Experiment gives Zn2GeO4 (R-3) a volume of 13.41 Å³/atom (diffraction). Calculations on Zn2GeO4 [Imma] with HSE06 hybrid DFT yield a volume per atom of 10.5 Å³ per atom.